{"compound": "In3AlSb4", "space_group": "P3m1", "method": "r²SCAN+rVV10", "theoretical minimum direct band gap [eV]": 0.493}
{"compound": "tetragonal Mg2CuAl", "space_group": "P4mm", "system": "(110) face, 4.2 Å film", "method": "r²SCAN", "E_surf [J/m²]": 0.94}
{"compound": "orthorhombic Ca4AuSnN2", "space_group": "Amm2", "system": "(110) face, 7.1 Å film", "method": "r²SCAN+D3(BJ)", "E_surf [J/m²]": 1.22}
{"compound": "InGaSb2", "space_group": "Pm", "system": "Si substituting for Sb (site 5 of 6), 1 in 12", "method": "GGA-PBEsol", "energy of substitution [eV]": 0.72}
{"compound": "monoclinic K2Ti2O5 (potassium dititanate)", "space_group": "C2/m", "system": "P-on-O substitution (P_O) (next to 1 Ti), 1 in 20", "method": "r²SCAN", "unit cell dimension a [Å]": 11.38, "cell parameter along the b axis [Å]": 3.758, "cell length c [Å]": 6.940, "mean distance between the dopant and the closest atom [Å]": 2.304, "relative variation of the volume per atom [%]": 4.643}
{"compound": "monoclinic HfSe3 (hafnium triselenide)", "space_group": "P21/m", "system": "C-on-Se substitution (C_Se) (site 1 of 3), 1 in 24", "method": "OFR2", "remark": "doubtful: it includes the strain energy of another functional's geometry", "energy of substitution [eV]": 3.44}
{"compound": "tetragonal Sc4PdGa3", "space_group": "P4/mmm", "system": "neutral Pd on the Sc site (Pd_Sc) (8-fold site), 32-atom cell, from the pure elements", "method": "HSE06", "remark": "doubtful: it includes the strain energy of another functional's geometry", "defect formation energy [eV]": -0.13}
{"compound": "tetragonal RhPd4Ni4", "space_group": "I4/mmm", "system": "(110) face, 16.8 Å film", "method": "r²SCAN", "E_surf [J/m²]": 1.74}
{"compound": "hexagonal Ni6InSn", "space_group": "P-6m2", "system": "neutral Ni vacancy (V_Ni) (site 2 of 2), 24-atom cell, from the pure elements", "method": "PET-OMat-S (machine-learned potential)", "defect formation energy [eV]": 0.83}
{"compound": "delafossite ScCuO2", "space_group": "R-3m", "system": "(11-20) face, 8.0 Å film", "method": "LDA", "electron affinity χ [eV]": 2.31}
{"compound": "orthorhombic BaCuMnSe3", "space_group": "Cmcm", "system": "neutral native Mn interstitial (Mn_i), 36-atom cell", "method": "GGA-PBEsol", "largest displacement of a host atom [Å]": 3.557}
{"compound": "Rh5Pt", "space_group": "P4/mmm", "system": "(110) surface, 3.8 Å film", "method": "PET-OMAD-S (machine-learned potential)", "E_surf [J/m²]": 2.47}
{"compound": "monoclinic MgAg2SnTeSe3", "space_group": "Cm", "method": "GGA-PBEsol", "ΔE_mix vs. I-42m MgAg2SnTe4 and I-42m MgAg2SnSe4 [meV atom⁻¹]": 5.313}
{"compound": "cubic NaPb4B3N6", "space_group": "Im-3m", "method": "r²SCAN", "electronic DOS in a window of about ±0.4 eV centered on the Fermi energy [states/eV per atom]": 0.088, "Voigt–Reuss–Hill shear modulus [GPa]": 36.26, "VRH-averaged elastic modulus E [GPa]": 94.82, "C11 [GPa]": 130.9, "C12 [GPa]": 57.69, "C44 [GPa]": 36.03}
{"compound": "GeSe", "space_group": "R-3m", "expt.": "GeSe (Pnma): band gap = 1.0 eV (single crystal, optical absorption)", "method": "LDA", "theoretical bandgap energy [eV]": 0.00}
{"compound": "orthorhombic Fr2NiHF3", "space_group": "Fmm2", "method": "GGA-PBEsol", "CBM effective mass [m_0]": 2.32}